First-principles data

Within HSE, Gd3O6Sc (Cmc2_1, orthorhombic) is found to have a calculated energy band gap of 5.23 eV.

SeTe (I4/mmm, tetragonal) was studied in HSE, where its calculated energy band gap equals 0.00 eV. In the lab, Se0.5Te0.5 (alloy, P3121) shows an optical gap of 0.75 eV (approximate, nominal composition, optical absorption).

Within HSE, As4CdMgSn2 (I-4, tetragonal) is found to have a calculated energy band gap of 0.84 eV.

Within HSE, monoclinic NiP2 is found to have a calculated energy band gap of 1.21 eV. Experimentally, it has a band gap of 0.5 eV (monoclinic, polycrystal, thermal gap, extrapolated to 0 K, resistivity versus temperature).

Cu3GaSe4 (I-42m) was studied in HSE, where its calculated energy band gap equals 0.00 eV.

Au2GeMg3 (P4/mmm, tetragonal) was studied in r²SCAN, where its calculated energy band gap equals 0.00 eV.

CF3LiO3S (P2_1/c, monoclinic) was studied in r²SCAN+rVV10, where its calculated energy band gap equals 7.37 eV.

Within GW (G₀W₀@r²SCAN), MoSSe (P-6m2, hexagonal) is found to have a calculated energy band gap of 0.96 eV. Experiment gives MoSSe (P3m1) an optical gap of 1.78 eV (film, 1 layer, 0 K, photoluminescence of the neutral exciton).

Within HSE, La2Se4Sr (Fd-3m, cubic) is found to have a calculated energy band gap of 3.08 eV.

MoFe2P12 (Pbcn) was studied in HSE, where its calculated energy band gap equals 0.64 eV.

RhS8V3 (C2, monoclinic) was studied in HSE, where its calculated energy band gap equals 0.49 eV.

Within HSE, Cl10Cs3ORe2 (I4/mmm, tetragonal) is found to have a calculated energy band gap of 1.30 eV.

Within HSE, Cl6Rb2Tc (Fm-3m, cubic) is found to have a calculated energy band gap of 3.13 eV.

Within HSE, NbO4Rh (P2/c, monoclinic) is found to have a calculated energy band gap of 1.97 eV.

AgCl6Cs2Sc (Fm-3m, cubic) was studied in r²SCAN+rVV10, where its calculated energy band gap equals 3.58 eV.

F2O4Pb2Se (C2/c, monoclinic) was studied in HSE, where its calculated energy band gap equals 4.66 eV.